Computed values

| formula | space group | system | method | remark | result | experimental value |
|---|---|---|---|---|---|---|
| spinel zinc cobaltite | - | temperature: 300 | hybrid DFT (HSE06) | - | lattice thermal conductivity in its best direction at 300 K by the Boltzmann equation in HSE06 65.35 W/(m K); mean lattice thermal conductivity with one isotope of each element at 300 K by the Boltzmann equation in HSE06 68.36 W/(m K); share of the heat-carrying phonons' scattering that is by four-phonon collisions at 300 K by the Boltzmann equation in HSE06 3.6 %; free path beyond which half of the heat is carried at 300 K by the Boltzmann equation in HSE06 233.9 nm; lattice thermal conductivity along a at 300 K by the Boltzmann equation in HSE06 65.35 W/(m K); lattice thermal conductivity along b at 300 K by the Boltzmann equation in HSE06 65.35 W/(m K) | - |
| Fe2SiO4 | Pnma | temperature: 300 | hybrid DFT (HSE06) | without scattering by spins, k-mesh untested | lattice thermal conductivity in its best direction at 300 K by the Boltzmann equation in HSE06 4.59 W/(m K); mean lattice thermal conductivity with one isotope of each element at 300 K by the Boltzmann equation in HSE06 3.68 W/(m K); lattice thermal conductivity along a at 300 K by the Boltzmann equation in HSE06 4.49 W/(m K); lattice thermal conductivity along b at 300 K by the Boltzmann equation in HSE06 1.89 W/(m K); lattice thermal conductivity along c at 300 K by the Boltzmann equation in HSE06 4.59 W/(m K) | thermal conductivity = 3.16 W/(m K) (fayalite), thermal conductivity = 3.5 W/(m K) (296 K) |
| AuGaO$_{2}$ | R$\bar{3}$m, No. 166 | temperature: 300 | hybrid DFT (HSE06) | - | lattice thermal conductivity in its best direction at 300 K by the Boltzmann equation in HSE06 30.74 W/(m K); mean lattice thermal conductivity with one isotope of each element at 300 K by the Boltzmann equation in HSE06 23.57 W/(m K); share of the heat-carrying phonons' scattering that is by four-phonon collisions at 300 K by the Boltzmann equation in HSE06 13.0 %; free path beyond which half of the heat is carried at 300 K by the Boltzmann equation in HSE06 72.5 nm; lattice thermal conductivity along a at 300 K by the Boltzmann equation in HSE06 19.83 W/(m K); lattice thermal conductivity along b at 300 K by the Boltzmann equation in HSE06 19.83 W/(m K) | - |
| yttrium(III) oxide | R$\bar{3}$c, No. 167 | temperature: 300 | hybrid DFT (HSE06) | - | lattice thermal conductivity in its best direction at 300 K by the Boltzmann equation in HSE06 13.35 W/(m K); mean lattice thermal conductivity with one isotope of each element at 300 K by the Boltzmann equation in HSE06 13.07 W/(m K); share of the heat-carrying phonons' scattering that is by four-phonon collisions at 300 K by the Boltzmann equation in HSE06 3.0 %; free path beyond which half of the heat is carried at 300 K by the Boltzmann equation in HSE06 95.4 nm; lattice thermal conductivity along a at 300 K by the Boltzmann equation in HSE06 13.35 W/(m K); lattice thermal conductivity along b at 300 K by the Boltzmann equation in HSE06 13.35 W/(m K) | Y2O3 (cubic, Ia-3): thermal conductivity = 13.5 W/(m K) (single crystal, 300 K) |
| MgCdS$_{2}$ | P3m1, No. 156 | temperature: 300 | hybrid DFT (HSE06) | - | lattice thermal conductivity in its best direction at 300 K by the Boltzmann equation in HSE06 13.19 W/(m K); mean lattice thermal conductivity with one isotope of each element at 300 K by the Boltzmann equation in HSE06 10.75 W/(m K); share of the heat-carrying phonons' scattering that is by four-phonon collisions at 300 K by the Boltzmann equation in HSE06 17.3 %; free path beyond which half of the heat is carried at 300 K by the Boltzmann equation in HSE06 52.8 nm; lattice thermal conductivity along a at 300 K by the Boltzmann equation in HSE06 13.19 W/(m K); lattice thermal conductivity along b at 300 K by the Boltzmann equation in HSE06 13.19 W/(m K) | - |
| zinc blende cadmium(II) telluride | - | temperature: 300 | hybrid DFT (HSE06) | - | lattice thermal conductivity in its best direction at 300 K by the Boltzmann equation in HSE06 6.83 W/(m K); mean lattice thermal conductivity with one isotope of each element at 300 K by the Boltzmann equation in HSE06 6.96 W/(m K); share of the heat-carrying phonons' scattering that is by four-phonon collisions at 300 K by the Boltzmann equation in HSE06 23.6 %; free path beyond which half of the heat is carried at 300 K by the Boltzmann equation in HSE06 183.5 nm; lattice thermal conductivity along a at 300 K by the Boltzmann equation in HSE06 6.83 W/(m K); lattice thermal conductivity along b at 300 K by the Boltzmann equation in HSE06 6.83 W/(m K) | thermal conductivity = 7.5 W/(m K) (300 K) |
| Cu$_{2}$Zn$_{3}$O$_{5}$ | I$\bar{4}$m2, No. 119 | temperature: 300 | hybrid DFT (HSE06) | without scattering by spins | lattice thermal conductivity in its best direction at 300 K by the Boltzmann equation in HSE06 34.23 W/(m K); mean lattice thermal conductivity with one isotope of each element at 300 K by the Boltzmann equation in HSE06 28.77 W/(m K); lattice thermal conductivity along a at 300 K by the Boltzmann equation in HSE06 34.23 W/(m K); lattice thermal conductivity along b at 300 K by the Boltzmann equation in HSE06 34.23 W/(m K); lattice thermal conductivity along c at 300 K by the Boltzmann equation in HSE06 12.72 W/(m K) | - |
| CuNb3O8 | P-1 | temperature: 300 | hybrid DFT (HSE06) | - | lattice thermal conductivity in its best direction at 300 K by the Boltzmann equation in HSE06 9.18 W/(m K); mean lattice thermal conductivity with one isotope of each element at 300 K by the Boltzmann equation in HSE06 6.64 W/(m K); share of the heat-carrying phonons' scattering that is by four-phonon collisions at 300 K by the Boltzmann equation in HSE06 9.5 %; free path beyond which half of the heat is carried at 300 K by the Boltzmann equation in HSE06 16.5 nm; lattice thermal conductivity along a at 300 K by the Boltzmann equation in HSE06 7.63 W/(m K); lattice thermal conductivity along b at 300 K by the Boltzmann equation in HSE06 8.88 W/(m K) | - |